First-principles data

Calculations on Re2FeCu [Pmm2, orthorhombic] (under uniaxial strain of -2.4% in the [001] direction) with vdW-DF-cx yield a net magnetic moment of 0.3 μB/atom.

With LDA, we obtain for Mo3Mn3IrCo [Pm, monoclinic] (in the Mo3Mn3IrPt lattice) a net magnetic moment of 0.2 μB/atom.

With PBE, we obtain for D022 VPt3 [I4/mmm] (on the lattice of VAl3) a net magnetic moment of 0.2 μB/atom. In experiments on unstrained VPt3 (I4/mmm), the saturation moment per atom is 0.025 μB (4.2 K, high-field magnetization to 150 kOe).

With PBE, we obtain for Cs2NiAuF6 [Fm-3m, cubic] a net magnetic moment of 0.1 μB/atom.

Calculations on a 2D sheet of iron telluride with WC yield a net magnetic moment of 1.2 μB/atom.

Calculations on Ca2TiFeO6 [P4/mmm, tetragonal] with HSE06 yield a net magnetic moment of 0.4 μB/atom.

Calculations on L10 NiFe (+3% equibiaxial strain in (110), other strain components zero) with LDA yield a net magnetic moment of 1.5 μB/atom. When unstrained Fe0.5Ni0.5 (alloy, Fm-3m) is measured, the saturation moment per atom is 1.65 μB (magnetisation).

Calculations on distrontium rhodate [I4/mmm, tetragonal] with PBEsol yield a net magnetic moment of 0.1 μB/atom.

With PBEsol, we obtain for Lu2CoTiO6 [Fm-3m, cubic] a net magnetic moment of 0.1 μB/atom.

With PBEsol, we obtain for FePO4 [Cmcm] (remark: not the ground state) a net magnetic moment of 0.8 μB/atom.

With PBE+U, we obtain for ScBiFe2O6 [R3, rhombohedral] a net magnetic moment of 0.0 μB/atom.

With PBEsol, we obtain for SrMgMn2O5 [Pmmm, orthorhombic] (remark: not the ground state) a net magnetic moment of 0.8 μB/atom.